First-principles data

According to r²SCAN, Ca2Al3 (Fdd2) has a shear modulus μ of 30 GPa and an E of 75 GPa. According to r²SCAN, Co6Ni9Ga (#166) has a shear modulus μ of 80 GPa and an E of 213 GPa. According to r2SCAN+rVV10, BaHfSe3 (Pbca) has a net magnetic moment μ of 0.00 μ_B/atom. At the r²SCAN level, HfSn(BO3)2 (#2) shows a decomposition energy (negative if stable) of 62 meV atom⁻¹. According to r²SCAN, Ba2TaNb4O9 (#123) has a shear modulus μ of 117 GPa and an E of 293 GPa. According to AMSET without the carriers' screening of phonons (r2SCAN's bands fitted to HSE06's, with spin-orbit coupling), CuAgAsP3 (P21/c) (temperature: 600, bands: hse06, carriers: electrons, doping: 19) has a thermoelectric power from AMSET for 10¹⁹ electrons/cm³ at 600 K of -314 μV K⁻¹, a maximum n-type power factor at 600 K (AMSET) of 43.0 μW/(cm K²), a maximum n-type power factor along the best axis at 600 K (AMSET) of 51.8 μW/(cm K²), an AMSET n-type PF_best/PF_worst at 600 K and the optimal doping for the best axis of 1.8 and a peak dimensionless figure of merit for electron carriers at 600 K with an assumed phonon thermal conductivity κph of 1.62. At the r2SCAN+rVV10 level, Pb4MgSe5 (#79) shows an average volume per atom of 27.5 Å3/atom. According to r²SCAN, BeAlAsTe (#160) (temperature: 300) has a lattice thermal conductivity κL in the c direction at 300 K from the phonon BTE with the r2SCAN functional of 45.53 W/m·K and a κL(isotopically pure)/κL(natural) − 1 (r2SCAN, 300 K) of 16.4 %. According to the Bethe-Salpeter equation for an X-ray absorption spectrum (on r2SCAN's bands), Zn(NO3)2 (#148) has a N K-edge XANES first-peak cross section (BSE) of 7.15 Mb. According to r2SCAN+rVV10, Ba2Sr2AsPH2 (#4) has a shear modulus μ of 21 GPa and an E of 51 GPa. At the r²SCAN level, the Ta4ZnGaC (211) surface (#216) shows a γ_surf of 2.57 J m⁻². According to r²SCAN, Al9PbBi2Sb7Te (#160) (temperature: 300) has a lattice thermal conductivity κL in the c direction at 300 K from the phonon BTE with the r2SCAN functional of 1.29 W/m·K. At the r²SCAN level, the BaY2ReIrH12 (11-20) surface (#160) shows a γ_surf of 0.52 J m⁻². According to Boltzmann equation in r2SCAN, BeGaBO4 (#82) has a coherence fraction κC/(κP + κC) at 300 K from r2SCAN BTE calculations of 0.23 %, a ratio of κL in the most conductive direction to that in the least conductive at 300 K (Boltzmann transport, r²SCAN) of 1.03, a lowest directional κL at 300 K (r2SCAN, phonon BTE) of 46.01 W/m·K, a mean relative spectral width of the phonon modes at 300 K from Boltzmann transport theory at the r²SCAN level of 0.54 % and an average κL at 300 K (BTE, r2SCAN) of 46.95 W/m·K. At the r²SCAN level, the CoAlO3 (10-14) surface (#148) (without spin polarization) shows a γ_surf of 2.46 J m⁻². According to r²SCAN, FeSi-type PdGa has an enthalpy of formation of -0.66 eV/atom. Experimentally, PdGa (P213) has a formation enthalpy of -143 kJ/mol, or -0.742 eV per atom (give or take 0.024, by high-temperature direct synthesis calorimetry). According to r²SCAN, ScMgIr2 (#225) has a calculated band gap Eg of 0.00 eV. According to r²SCAN, Li2ZnSnTe4 (I-4) (carriers: holes, per-atom: 0.05) has a r2SCAN superconducting transition temperature at a doping of 0.05 holes per atom of 0.1 K, a Tc (anisotropic, r2SCAN, 0.05 holes/atom) of 0.1 K, a r2SCAN electron-phonon coupling constant λ at a doping of 0.05 holes per atom of 0.36 and a logarithmic average phonon frequency ω_log at 0.05 holes per atom in r2SCAN of 6.4 meV. According to r²SCAN, Mo3AlGe5 (C2) (no spin) has an average volume per atom of 15.0 Å3/atom. According to a learned potential, on a structure that the potential relaxed and DFT didn't, Sc3Sb2Te3 (#139) has a MLIP-relaxed volume (no DFT relaxation) of 26.11 Å3/atom, an energy of formation ΔEf from a machine-learned interatomic potential at the geometry optimized with that potential rather than DFT of -1.078 eV/atom and a ΔE_MLIP vs. competing phases (MLIP-relaxed, not DFT-relaxed) of 71 meV atom⁻¹. According to r²SCAN, LiBaAgSiTe4 (I-4) has an average volume per atom of 32.1 Å3/atom. At the r²SCAN level, Hf4Pd3Se (#38) shows a bulk modulus B0 of 151 GPa. At the r2SCAN+rVV10 level, MgAs2Cl2 (P-3m1) shows a ρ of 3.39 g/cm3, a decomposition energy (negative if stable) of 11 meV atom⁻¹ and a cohesive energy per atom of 3.44 eV/atom. At the r2SCANh level, HBO2 (#1) shows a calculated Eg^dir of 8.75 eV, a ρ of 2.63 g/cm3 and a decomposition energy (negative if stable) of 55 meV atom⁻¹. When HBO2 (cubic, P-43n) is measured, the density is 2.487 g/cm³ (single crystal). At the Boltzmann equation in r2SCAN+rVV10 level, Hf2Co2SnTe (P-4m2) (temperature: 300) shows an average lattice thermal conductivity at 300 K (r2SCAN+rVV10) of 18.2 W/m·K, a lowest directional κL at 300 K (r2SCAN, phonon BTE) of 18.23 W/m·K, a ratio of κL in the most conductive direction to that in the least conductive at 300 K (Boltzmann transport, r²SCAN) of 1.00, a mean relative spectral width of the phonon modes at 300 K from Boltzmann transport theory at the r²SCAN level of 0.51 % and a coherence fraction κC/(κP + κC) at 300 K from r2SCAN BTE calculations of 0.52 %. According to r²SCAN, Hf3C2N (#71) has a ρ of 13.02 g/cm3, a decomposition energy (negative if stable) of -8 meV atom⁻¹, a cohesive energy per atom of 8.00 eV/atom and a total DOS at the Fermi energy of 0.17 per eV per atom. According to r²SCAN, the SrPt3Ga6 (10-1) surface (#11) has a γ_surf of 0.87 J m⁻². At the HSE06+D3 level, chalcopyrite MgSnAs2 (#122) shows a calculated band gap Eg of 1.47 eV. At the r²SCAN level, TaW2 (#164) shows an average volume per atom of 16.5 Å3/atom. According to PBE0, Sr2Ta2O7 (#227) (remark: without LO-TO splitting) has a highest Γ-point phonon frequency of 878 1/cm. According to r²SCAN, LuAlO3 (#62) has an average volume per atom of 9.9 Å3/atom. At the r²SCAN level, DyNiAl4 (#63) shows a ρ of 5.38 g/cm3, a decomposition energy (negative if stable) of -5 meV atom⁻¹ and a total DOS at the Fermi energy of 0.32 per eV per atom.